Computed values

1. FePd (iron palladium) (P-6m2): MACE-MPA-0 (machine-learned potential) shear modulus (Hill average) 60.35 GPa, Young's modulus (Hill average) 161.5 GPa, elastic constant C11 254.2 GPa, elastic constant C12 140.2 GPa, elastic constant C13 99.06 GPa, elastic constant C33 310.7 GPa
2. Sn2S3Se (P3m1): r²SCANh calculated widest gap near the Fermi level 1.404 eV, calculated gap between filled and empty levels 1.404 eV
3. TaVO5 (P21/m), sheet, 1 layer: DFT-PBEsol electron affinity 6.70 eV
4. antiperovskite Sc3InN: SevenNet-l3i5 (machine-learned potential) shear modulus (Hill average) 57.61 GPa, Young's modulus (Hill average) 142.8 GPa, elastic constant C11 189.2 GPa, elastic constant C12 42.66 GPa, elastic constant C44 49.01 GPa
5. Na2Zn2CSe (P4mm): PW91 hole mass (harmonic mean over directions) 0.779 m_e
6. NiAgCu2 (P3m1): DFT-PBEsol density of states within about 0.4 eV of the Fermi level 0.677 states/eV per atom
7. CaF2-type cobalt disilicide, substitutional Ni impurity at the Co site (Ni_Co), substituted fraction x = 1/8: DFT-PBEsol density of states within about 0.4 eV of the Fermi level 0.331 states/eV per atom
8. ScCl3 (scandium trichloride) (R-3): DFT (LDA) volume 23.4 Å³/atom; vs observed: volume = 26.11 Å³/atom (293 K, diffraction)
9. TaNbO5 (Pm), neutral O vacancy (V_O) (site 5 of 5), 28-atom supercell: DFT-PBEsol mean outward shift of the defect site's first shell of neighbours 0.305 Å, largest shift of a host atom 0.350 Å
10. AlBNSb (P3m1), (11-20) facet, 3.4-Å-thick slab: DFT-PBEsol surface energy 0.40 J/m2
11. NaSbO2 (sodium metaantimonite) (C2/c), (001) facet, 8.7-Å-thick slab: SCAN electron affinity 2.64 eV
12. HfTi3O8 (Pm), neutral O vacancy (V_O) (site 6 of 8), vs. pure elements, 24 atoms/cell: DFT-PBEsol (remark: doubtful) defect formation energy 6.33 eV
13. Ta2NbVO10 (Pm): PET-OMat-S (machine-learned potential) (remark: doubtful: the cell and its end members may not have kept one structure) energy of mixing from TaNbO5 and TaVO5 in the P2/m structure 16.88 meV/atom
14. CrO2 (chromium(IV) oxide), slab model of the (001) surface, t ≈ 7 Å, outermost O atoms replaced with Se: DFT-PBE net moment 0.69 μB/atom
15. Ti5NiBPbSi (Pm): DFT (LDA) density of states within about 0.4 eV of the Fermi level 0.939 states/eV per atom, energy of mixing from Ti5NiBSi2 and Ti5NiBPb2 in the Amm2 structure 14.14 meV/atom
16. TaHf5CN5 (P3m1), substitutional W impurity at the Ta site (W_Ta), substituted fraction x = 1/4: DFT-PBEsol (remark: doubtful: the cells may differ in a second way, such as a distortion that only some of them made, so their differences needn't come from the stated change) density of states within about 0.4 eV of the Fermi level 0.254 states/eV per atom